LDA gives SnPtS4 [P-3m1] an atomic volume of 19.1 Å^3/atom. GGA-PBEsol gives ZnHgS2 [P-4m2] an atomic volume of 22.1 Å^3/atom. GGA-PBEsol gives Y2Sc3N5 [R-3m, #166] (-1% uniaxial strain along [0001]) an atomic volume of 12.3 Å^3/atom. GGA-PBEsol gives SnGeSeTe [Amm2] an atomic volume of 26.2 Å^3/atom. EAM (force field) predicts that TiTaAl6 [Cmmm] (-1.5% biaxial strain in the (010) plane) has an atomic volume of 16.8 Å^3/atom. Experiment gives Li (P63/mmc) a volume of 21.34 Å³/atom (78 K, diffraction). PW91 gives hcp Li [P63/mmc] an atomic volume of 20.4 Å^3/atom. LDA gives Ga2NP [P3m1, #156] an atomic volume of 15.3 Å^3/atom. GGA-PBEsol predicts that CsBr (caesium bromide) [F-43m, #216] has an atomic volume of 64.6 Å^3/atom. MACE-MPA-0 (machine-learned potential) gives ScGa5Al2O12 [R3, #146] an atomic volume of 9.9 Å^3/atom. MACE-MPA-0+D3(BJ) (machine-learned potential) gives InAlO3 [R32, #155] an atomic volume of 10.7 Å^3/atom. GGA-PBEsol gives Fe2CuAl [Pmmm, #47] an atomic volume of 11.8 Å^3/atom. As measured, ThBi2 (P4/nmm) at ambient pressure has a volume of 31.27 Å³/atom (diffraction). PET-OMat-S (machine-learned potential) gives ThBi2 [P4/nmm, #129] (at 4 GPa) an atomic volume of 30.7 Å^3/atom. GGA-PBE predicts that Cs2PbSnBr6 [P4/mmm] (-1.2% biaxial strain in the (110) plane) has an atomic volume of 41.8 Å^3/atom. GGA-PBEsol predicts that Y2ScAlO6 [P4/mmm, #123] has an atomic volume of 11.3 Å^3/atom. Experimentally, Au (Fm-3m) has a volume of 16.96 Å³/atom (diffraction). PET-MAD-S 1.6 (machine-learned potential) predicts that Au [Fm-3m] has an atomic volume of 17.8 Å^3/atom. PET-OMat-S (machine-learned potential) predicts that HfGe2Si3N8 [Cm, #8] (+1.6% uniaxial strain along [001]) has an atomic volume of 10.1 Å^3/atom. GGA-PBEsol gives ScInO3 [R3c] (-2.4% biaxial strain in the (0001) plane) an atomic volume of 11.9 Å^3/atom. Measurements on Sb2Se3 (Pnma) find a volume of 27.09 Å³/atom (diffraction). LDA gives Sb2Se3 (diantimony triselenide) [C2/m, #12] an atomic volume of 25.6 Å^3/atom. PET-MAD-S 1.6 (machine-learned potential) predicts that Si8Ge7C [F-43m, #216] (-1% biaxial strain in the (001) plane) has an atomic volume of 19.5 Å^3/atom. PET-OMat-S (machine-learned potential) gives Ni3Pd [P-6m2, #187] an atomic volume of 12.1 Å^3/atom. In experiments on In2Ge2O7 (C2/m), the volume is 12.73 Å³/atom (300 K, diffraction). LDA predicts that In2Ge2O7 [Fd-3m] has an atomic volume of 10.3 Å^3/atom. GGA-PBE gives TiMoN2 [R-3m, #166] an atomic volume of 9.8 Å^3/atom. LDA gives Zn2STe [P3m1, #156] (-2.25% biaxial strain in the (11-20) plane) an atomic volume of 22.3 Å^3/atom. When Ag (Fm-3m) is measured, the volume is 17.06 Å³/atom (diffraction). LDA gives face-centered cubic metallic silver an atomic volume of 16.1 Å^3/atom. PET-OMat-S (machine-learned potential) predicts that KPtS6I [P312, #149] has an atomic volume of 28.5 Å^3/atom. GGA-PBEsol gives PbZnS2 [R-3m, #166] an atomic volume of 20.8 Å^3/atom. GGA-PBEsol predicts that Fe2Co3Pt3 [P4mm, #99] (+0.5% uniaxial strain along [100]) has an atomic volume of 12.5 Å^3/atom. GGA-PBEsol gives In4Al2P3N3 [Cm, #8] an atomic volume of 18.0 Å^3/atom. GFN1-xTB (tight binding) gives SnTiNb2S8 [P3m1, #156] (remark: doubtful: it relaxed to a cell whose proportions differ from the given one's by over 8%) an atomic volume of 16.2 Å^3/atom. GGA-PBEsol predicts that SnGe3Te4 [C2/m, #12] (-1.2% uniaxial strain along [100]) has an atomic volume of 26.9 Å^3/atom. SevenNet-0+D3(BJ) (machine-learned potential) gives MnHgSe2 [Cm, #8] (+3% uniaxial strain along [001]) an atomic volume of 27.2 Å^3/atom. GGA-PBE gives LuAlTa2O8 [P2, #3] an atomic volume of 11.5 Å^3/atom.